* PbTlBr3 (No. 63): r2SCAN+rVV10 enthalpy of formation -1.02 eV/atom
* Ir2ThGe2 (No. 129): r²SCAN net magnetization 0.00 μ_B/atom
* Bi3Al2Te3I2Br7 (Cm): r2SCAN+D4 theoretical density 4.83 g/cm^3, energy relative to competing phases 22 meV/atom
* SnMnF6 (No. 148): r2SCAN+U volume 14.4 A^3/atom; vs measured: volume 14.93 Å³/atom (diffraction)
* copper(I) perrhenate (No. 121): r²SCAN theoretical density 6.26 g/cm^3, energy relative to competing phases 60 meV/atom, cohesive energy of the solid 5.18 eV/atom; vs measured: CuReO4 (phase not stated): density 5.7 g/cm³
* Li6SiS4I2 (No. 1): r²SCAN energy relative to competing phases 29 meV/atom
* Tl3Na2Te3 (No. 121): r²SCAN volume 31.7 A^3/atom
* Er2Ba3O6 (No. 12): r²SCAN (remark: 4f moments left out) net magnetization 0.00 μ_B/atom